{"compound": "K2NiF4-type Ca2SiO4", "space_group": "I4/mmm", "system": "+2% biaxial strain in the (110) plane, other dimensions held", "method": "PBEsol", "energy relative to the unstrained cell [meV/atom]": 9.918, "mean in-plane stress, positive in tension [GPa]": 7.597}
{"compound": "Mn1 O6 Pb2 Ti1", "space_group": "P4/mmm, no. 123", "method": "HSE06", "magnetic moment [μB/atom]": 0.30}
{"compound": "2H-SiGe", "system": "+2.4% biaxial strain in the (11-20) plane, other dimensions held", "method": "Tersoff (force field)", "remark": "without LO-TO splitting", "highest zone-center phonon [cm-1]": 427, "experiment": "Si0.5Ge0.5 (diamond-type random alloy, Fd-3m): highest zone-centre phonon = 490 cm⁻¹ (film, 300 K, Raman scattering)"}
{"compound": "B5 In1 N6", "space_group": "Amm2, no. 38", "method": "HSE06@PBE", "theoretical band gap [eV]": 2.01}
{"compound": "BaMgC2O6", "space_group": "R-3m", "system": "+0.75% biaxial strain in the (10-10) plane", "method": "HSE06@PBE", "theoretical band gap [eV]": 6.16}
{"compound": "Sb3B5N8", "space_group": "P3m1", "method": "PBE+D3", "density of states within about 0.4 eV of the Fermi level [states/eV per atom]": 0.101}
{"compound": "Co5 Nb1 Ru1 Ta1", "space_group": "Pmm2, no. 25", "system": "at 7.5 GPa", "method": "r2SCAN", "density of states within about 0.2 eV of the Fermi level [states/eV per atom]": 0.770}
{"compound": "Ag3 Ni3 Sn2", "space_group": "Pmm2, no. 25", "system": "-0.5% biaxial strain in the (010) plane", "method": "PBEsol", "lattice constant a [Å]": 4.411, "lattice constant b [Å]": 5.708, "lattice constant c [Å]": 4.824, "density [g/cm³]": 10.08, "mean distance to the nearest neighbour [Å]": 2.706, "shortest distance from Ni to its first shell of neighbours [Å]": 2.660}
{"compound": "Mn1 Ni1 Rh1 Sn1", "space_group": "F-43m, no. 216", "system": "at 10 GPa", "method": "SevenNet-0 (machine-learned potential)", "volume [Å³/atom]": 14.1}
{"compound": "zinc-blende InN", "system": "-1% biaxial strain in the (001) plane", "method": "PET-OMat-S (machine-learned potential)", "volume [Å³/atom]": 16.0, "experiment": "unstrained InN (P63mc): volume = 15.39 Å³/atom (diffraction)"}
{"compound": "InAuO", "space_group": "Cmme", "system": "at 9 GPa", "method": "PBE", "volume [Å³/atom]": 18.0}
{"compound": "w-BN", "system": "+3% uniaxial strain along [0001]", "method": "LDA", "remark": "without LO-TO splitting", "highest zone-center phonon [cm-1]": 1114, "experiment": "unstrained BN (hexagonal, AA' stacking, P63/mmc): highest zone-centre phonon = 1367 cm⁻¹ (infrared spectroscopy)"}
{"compound": "I8 Nb3", "system": "two-dimensional structure", "method": "PBE", "theoretical band gap [eV]": 0.00}
{"compound": "anatase TiO2", "space_group": "I41/amd, no. 141", "method": "Buckingham (force field)", "energy relative to the P6422 structure [meV/atom]": -416.8}
{"compound": "Al1 As1 Ga1 Sb1", "space_group": "P3m1, no. 156", "method": "PBEsol", "shear modulus (Hill average) [GPa]": 34.04, "Young's modulus (Hill average) [GPa]": 86.02, "elastic constant C11 [GPa]": 111.7, "elastic constant C12 [GPa]": 40.63, "elastic constant C13 [GPa]": 28.13}
{"compound": "C2 Hf1 Ta1", "space_group": "R-3m, no. 166", "method": "rev-vdW-DF2", "density of states within about 0.2 eV of the Fermi level [states/eV per atom]": 0.280, "mean Fermi velocity [10⁵ m/s]": 7.475}